B1 rubidium fluoride, -3% (110) biaxial strain by GLLB-SC => calculated minimum direct energy gap 11.36 eV; vs lab value: unstrained RbF (rock salt, Fm-3m): band gap = 10.3 eV (mostly low-temperature values)
WMoGe2Si2 in P4mm by LDA => calculated energy band gap 0.00 eV
Fe4Co in R-3m by r2SCAN => net magnetization 2.48 μB per atom
AlBaBO$_{3}$F$_{2}$ in P$\bar{6}$2c by r2SCAN+D4 => calculated energy band gap 7.22 eV; vs lab value: optical gap = 7.52 eV (UV absorption edge)
PbCsF$_{2}$I in Pmmm by PBE => a 4.354 Å, b lattice parameter 4.625 Å, lattice parameter c 16.04 Å, mass density 5.192 g/cc, mean nearest-neighbour distance 2.850 Å
GeSi$_{3}$C$_{3}$Sn in P3m1 by PBEsol => a 3.348 Å, lattice parameter c 11.50 Å, mass density 4.635 g/cc, mean nearest-neighbour distance 1.988 Å, minimum first-shell distance around Ge 2.283 Å, largest Ge–ligand distance in the first coordination shell 2.381 Å
InScNP in P3m1 by PBE0 => calculated energy band gap 2.19 eV
Pb2ZrTiO6 in P4/mmm by PBE => formation energy -2.35 eV atom⁻¹
fluorite-type Ga$_{2}$Pt, +1.6% (001) biaxial strain by r2SCAN (remark: without LO-TO splitting) => top zone-centre optical mode 174 cm-1
WP in F-43m, at 10 GPa by WC => density of states within about 0.2 eV of the Fermi energy 1.306 states/eV per atom
tungstia in Pm$\bar{3}$m, ε_[110] = -2%, uniaxial by vdW-DF-C09 => directionally averaged hole effective mass (harmonic mean) 1.617 m₀, strain energy 3.889 meV/atom, axial stress under uniaxial loading (tensile positive) -4.461 GPa
PbHfBa$_{2}$O$_{6}$ in P4/mmm by TPSS (remark: doubtful) => directionally averaged hole effective mass (harmonic mean) 1.522 m₀